Computed values

RuCu$_3$ (space group P$\bar{6}$m2, hexagonal)
functional: DFT-PBEsol
volume per atom: 12.0 Å^3/atom

cubic perovskite PbSnO3 (space group Pm-3m)
functional: SevenNet-l3i5 (machine-learned potential)
volume per atom: 14.0 Å^3/atom
experiment: PbSnO3 (Fd-3m): volume = 15.39 Å³/atom (diffraction)

TiNb$_7$N$_8$ (space group P2/m, monoclinic)
functional: PET-OMat-S (machine-learned potential)
volume per atom: 10.9 Å^3/atom

ordered Cd$_{0.25}$Hg$_{0.25}$Zn$_{0.5}$Se (space group P3m1, trigonal), +2% biaxial strain in the (11-20) plane
functional: RPBE
volume per atom: 29.1 Å^3/atom

Ag$_2$PbGeSe$_4$ (space group I$\bar{4}$, tetragonal), -1% uniaxial strain along [110]
functional: DFT-PBE
volume per atom: 29.6 Å^3/atom

RbAgO (space group I4/mmm, tetragonal), started as I-4
functional: DFT-PBE
volume per atom: 25.9 Å^3/atom
experiment: volume = 23.74 Å³/atom (diffraction)

NbS (space group P$\bar{6}$m2, hexagonal)
functional: DFT-r2SCAN
volume per atom: 15.6 Å^3/atom
experiment: volume = 15.55 Å³/atom (diffraction)

ordered TiW$_{0.5}$Mo$_{0.5}$Si$_2$ (space group Pmm2, orthorhombic)
functional: DFT-PBEsol
volume per atom: 14.3 Å^3/atom

TaNbVN$_3$ (space group P$\bar{6}$, hexagonal), +1% biaxial strain in the (11-20) plane
functional: DFT-PBEsol
volume per atom: 10.6 Å^3/atom

SrCa2F6 (space group I4/mmm), -1% biaxial strain in the (001) plane
functional: r²SCAN+D3(BJ)
volume per atom: 14.0 Å^3/atom

Pb$_2$NbSnO$_6$ (space group P4/mmm, tetragonal)
functional: MACE-MPA-0 (machine-learned potential)
volume per atom: 14.0 Å^3/atom

MoSiC$_2$ (space group P$\bar{4}$m2, tetragonal)
functional: SevenNet-0 (machine-learned potential)
volume per atom: 11.6 Å^3/atom

lead-tin yellow type I (Pb$_2$SnO$_4$) (space group P4$_2$/mbc, tetragonal)
functional: SevenNet-l3i5 (machine-learned potential)
volume per atom: 18.3 Å^3/atom

BaNi2P2 (space group I4/mmm), -2% biaxial strain in the (001) plane
functional: PET-OMat-S (machine-learned potential)
volume per atom: 18.3 Å^3/atom

CoPt$_3$Si$_4$ (space group Pm, monoclinic), +1% biaxial strain in the (001) plane
functional: DFT-PBEsol
volume per atom: 14.1 Å^3/atom

LiCuHgI4 (space group P222)
functional: DFT-PBEsol
volume per atom: 32.3 Å^3/atom